| Crystal | Space group | Case | Method | Remark | Calculated band gap [eV] | expt. |
|---|---|---|---|---|---|---|
| ruthenium | - | thin (0001)-oriented layer, approximately 9 Å thick, with Pt on the outermost Ru sites | DFT-r2SCAN | - | 0.00 | - |
| zinc tungstate | P2/c | (001) surface plane, film 5.0 angstroms in thickness | DFT-HSE06 | - | 5.46 | - |
| Pt3S2Se4 | C2/m | sheet, 2 layers | PBE+D3(BJ) | - | 0.41 | - |
| WSSe | Cm | two-dimensional crystal, 2-layer stack | HSE06@PBE | - | 1.82 | WSSe (P3m1): optical gap 1.89 eV (film, 1 layer, 4 K, reflectance contrast and photoluminescence) |
| ordered Na0.75Li0.25H | Pm-3m | - | B3LYP | - | 5.34 | - |
| Cd2Hg2SeTe3 | R3m | (11-20) surface plane, film 11.6 angstroms in thickness | RPBE | - | 0.71 | - |
| ordered Hf0.5Ti0.5O2 | P21212 | (010) surface plane, film 7.6 angstroms in thickness | vdW-DF-cx | - | 2.61 | Hf0.5Ti0.5O2 (orthorhombic, Pbcn): optical gap 3.42 eV (film, as deposited, indirect allowed transition, XPS Hf:Ti 0.48:0.52, optical absorption) |
| beta-germanium nitride | P63/m | (0001) surface plane, film 7.8 angstroms in thickness | PBE0@PBE | - | 2.51 | - |
| copper indium oxide | P3m1 | (11-20) surface plane, film 5.1 angstroms in thickness | revPBE | doubtful: so small a gap may close between the k-points | 0.04 | - |
| ordered Cd0.5Zn0.5Se | R3m | (11-20) surface plane, film 4.1 angstroms in thickness | HSE06@PBE | - | 3.00 | bulk Cd0.5Zn0.5Se (alloy, F-43m): band gap 2.1 eV (experimental value quoted from Adachi's 2009 compilation) |
| Al3P2As | Imm2 | (010) surface plane, film 17.6 angstroms in thickness | DFT-PBEsol | - | 0.88 | - |
| HfWO4 (hafnium tungsten oxide) | Cmmm | (010) surface plane, film 10.4 angstroms in thickness | DFT (LDA) | - | 0.00 | - |
| VO2 | - | (100) film, about 11 Å thick | RPBE | - | 0.00 | - |
| Pb3Sn2S2Se3 | R-3m | (11-20) surface plane, film 6.4 angstroms in thickness | DFT-PBE | - | 0.29 | - |
| anatase iridium oxide | - | (110) surface plane, film 6.8 angstroms in thickness | r2SCAN+D3(BJ) | - | 0.00 | bulk IrO2 (rutile, P42/mnm): band gap 0 eV (metallic, no gap) |
| lithium aluminide | - | thin (110)-oriented layer, approximately 11 Å thick, with Ag on the outermost Li sites | DFT-PBEsol | - | 0.00 | - |
| Al2TeS | - | sheet | HSEsol | - | 1.80 | - |
| antimony trisulfide | Pnma | two-dimensional crystal, 2-layer stack | HSE06@PBE | doubtful: the step to a band edge, which was taken from another method's bands, may not hold here | 1.80 | bulk Sb2S3 (orthorhombic stibnite, Pnma): band gap 1.7 eV (single crystal, optical absorption) |
| antimony phosphate | P21/m | (010) surface plane, film 18.2 angstroms in thickness | HSE06@PBE | - | 4.91 | - |
| germanium dioxide | I41/amd | (001) surface plane, film 9.1 angstroms in thickness | DFT-PBEsol | - | 0.00 | bulk GeO2 (rutile, P42/mnm): band gap 4.68 eV |
| NaS2 | I-42d | (110) surface, 10.3 Å film | HSE06@PBE | - | 2.92 | - |
| Ti-Sn compound Ti2Sn | P63/mmc | (11-20) surface plane, film 9.4 angstroms in thickness | DFT-PBE | - | 0.00 | - |
| InBPSb | P3m1 | (11-20) surface plane, film 7.8 angstroms in thickness | DFT-PBEsol | - | 0.76 | - |
| WPBr | - | two-dimensional crystal | DFT-HSE06 | - | 0.88 | - |
| ordered W0.8Mo0.2 | Fmmm | - | DFT-PBEsol | - | 0.00 | - |
| ordered GaTe0.75S0.25 | - | two-dimensional crystal | PW91 | - | 1.16 | - |
| TaNbC2 | P-6m2 | (11-20) surface, 6.0 Å film | DFT (LDA) | - | 0.00 | - |
| 3R-MoSSe | - | two-dimensional crystal, 4-layer stack | optB86b-vdW | doubtful: the gap is so narrow that the bands may be crossed or inverted | 0.04 | MoSSe (Janus 1H monolayer, P3m1): optical gap 1.75 eV (monolayer, 77 K, photoluminescence) |
| hafnium ditelluride | P-3m1 | - | SCAN | - | 0.00 | - |
| ordered Sn0.25Si0.75 | P3m1 | (11-20) surface plane, film thickness: 8.0 Å, termination: H | HSEsol | - | 2.09 | - |
| ScAlB2N4 | Pm | - | GW (G₀W₀@PBE) | - | 3.27 | - |
| LaMnFeGe2 (lanthanum manganese iron germanide) | I-4m2 | (100) surface plane, film 6.2 angstroms in thickness | DFT-PBE | - | 0.00 | - |